## Bi<sub>4</sub>S<sub>7</sub>Sn (space group No. 8), uniaxially strained by -4.5% along [100]
PBEsol+D3 results
theoretical bandgap: 0.30 eV

## MoW3Rh8 (space group Pm)
HSE06 results
theoretical bandgap: 0.00 eV

## Ga<sub>2</sub>Te<sub>5</sub> (space group No. 36), under uniaxial strain of +1.6% in the [100] direction, other dimensions fixed
LDA results
theoretical bandgap: 0.69 eV
observed: Ga2Te5 (I4/m): smallest direct gap = 1.36 eV (film, optical absorption corrected for scattering)

## GeSi<sub>2</sub>Sn<sub>3</sub> (space group No. 21)
HSE06 results
theoretical bandgap: 0.75 eV